formula	symmetry	system	observed	functional	remark	result
LaY5Sc2O12	P1	at 6 GPa	-	HSE06	-	calculated smallest valence-to-conduction band gap at the same k-point 6.254 eV; median optical transition energy 10.60 eV
WMo2S6	-	2D form, ε_biax = +4.5% in plane	-	HSE06	-	calculated smallest valence-to-conduction band gap at the same k-point 1.120 eV; hole effective mass (harmonic mean over directions) 1.690 m_0; strain energy 63.53 meV/atom; average in-plane stress (tensile positive) 7.205 N/m
Se2Br	C2/m	-	-	HSE06+D3(BJ)	-	calculated smallest valence-to-conduction band gap at the same k-point 1.566 eV
MgZn5Se2Te4	P3m1	-	-	AM05	-	calculated smallest valence-to-conduction band gap at the same k-point 0.763 eV
SrCu2O2	I4_1/amd	ε_[110] = +2.25%, uniaxial	unstrained SrCu2O2 (tetragonal, I41/amd): optical gap = 3.3 eV (direct, approximate)	HSEsol	-	calculated smallest valence-to-conduction band gap at the same k-point 3.105 eV
CBr3F3Ge	C2/m	-	-	HSE06+D3	-	calculated smallest valence-to-conduction band gap at the same k-point 4.914 eV; hole effective mass (harmonic mean over directions) 2.162 m_0
YTeS	Cm	using the YSeS cell parameters	-	r²SCAN	-	calculated smallest valence-to-conduction band gap at the same k-point 1.610 eV
cubic perovskite KYbF3	-	-	-	HLE17	4f levels left out	calculated smallest valence-to-conduction band gap at the same k-point 8.714 eV
MgCd2Zn3Te6	Cm	-2.25% biaxial strain in the (010) plane, other dimensions held	-	HSE06	-	calculated smallest valence-to-conduction band gap at the same k-point 1.973 eV
Cs2SnClBr5	I4mm	-	-	HSE06	-	calculated smallest valence-to-conduction band gap at the same k-point 2.828 eV
InSeS	C2/m	-	-	HSE06+D3	-	calculated smallest valence-to-conduction band gap at the same k-point 1.378 eV; G_Hill 24.53 GPa; Young's modulus E in the Hill approximation 62.39 GPa; Poisson's ratio (Hill) 0.272
CsMg2Cd2As3	P-4m2	-	-	DD-RSH-CAM	-	calculated smallest valence-to-conduction band gap at the same k-point 1.443 eV
TeI4	I41/amd	-1.2% biaxial strain in the (001) plane	-	rev-vdW-DF2	-	calculated smallest valence-to-conduction band gap at the same k-point 1.345 eV
rutile TiO2	P4_2/mnm	-	smallest direct gap = 3.2 eV (rutile)	HSE06	-	calculated smallest valence-to-conduction band gap at the same k-point 3.383 eV
BaScTe2F	P4/mmm	-	-	TASK	-	calculated smallest valence-to-conduction band gap at the same k-point 1.029 eV
LuS2	C2/m	-	-	TASK	-	calculated smallest valence-to-conduction band gap at the same k-point 3.019 eV
Mg4HgS5	R-3m	-	-	vdW-DF3-opt1	-	calculated smallest valence-to-conduction band gap at the same k-point 1.238 eV
CsKCa2P2	P4mm	-	-	HSE06	-	calculated smallest valence-to-conduction band gap at the same k-point 2.447 eV; median optical transition energy 4.896 eV
LaLu2TaO7	Cmcm	biaxial ε_∥ = -0.75%, (001) plane	-	HSE06	-	calculated smallest valence-to-conduction band gap at the same k-point 5.370 eV; median optical transition energy 10.69 eV
BeZn2Se2Te	P3m1	-	-	r²SCAN	-	calculated smallest valence-to-conduction band gap at the same k-point 1.869 eV
Mg3ZnHg2S4Se2	P1	-	-	HSE06	-	calculated smallest valence-to-conduction band gap at the same k-point 2.505 eV; hole effective mass (harmonic mean over directions) 0.534 m_0
Mg2PN3	Cmce	-	-	DD-PBE0	-	calculated smallest valence-to-conduction band gap at the same k-point 5.000 eV; median optical transition energy 10.63 eV
Mg2Zn4Se5Te	Cm	+2% biaxial strain in the (100) plane	-	HSE06	-	calculated smallest valence-to-conduction band gap at the same k-point 2.033 eV; strain energy 6.185 meV/atom; average in-plane normal stress (+ tensile, − compressive) 2.014 GPa
NaGaCl3Br	Cm	-3.6% [010] uniaxial strain, lateral dimensions fixed	-	HSE06	-	calculated smallest valence-to-conduction band gap at the same k-point 5.332 eV
C6H6S6	P21/c	+2.4% uniaxial strain along [010]	-	rVV10	-	calculated smallest valence-to-conduction band gap at the same k-point 2.130 eV
BaCu4Se3	Cmcm	-1.5% biaxial strain in the (100) plane	-	HSE06	-	calculated smallest valence-to-conduction band gap at the same k-point 1.113 eV
Si2CN4	Aea2	ε_[010] = +0.5%, uniaxial	-	r²SCAN	-	calculated smallest valence-to-conduction band gap at the same k-point 4.950 eV
YBO3	R-3c	-	-	HSEsol	-	calculated smallest valence-to-conduction band gap at the same k-point 6.957 eV; median optical transition energy 12.40 eV
MgHg2ZnTe4	P-4m2	+1% uniaxial strain along [001], other dimensions held	-	HSE06	-	calculated smallest valence-to-conduction band gap at the same k-point 1.081 eV; hole effective mass (harmonic mean over directions) 0.186 m_0; strain energy 0.559 meV/atom; uniaxial stress (tension positive) 0.537 GPa
YTaN2O	C2/m	-	YTaN2O (alloy, Pnma): band gap = 2.1 eV (diffuse reflectance)	DD-r2SCANH	-	calculated smallest valence-to-conduction band gap at the same k-point 1.640 eV
C8H18N4O6	P2_1/c	at 0.5 GPa	-	DD-PBE0	-	calculated smallest valence-to-conduction band gap at the same k-point 7.380 eV
Na2UF8	I4/mmm	biaxial ε_∥ = +1.2%, (001) plane	-	DD-r2SCANH	-	calculated smallest valence-to-conduction band gap at the same k-point 8.346 eV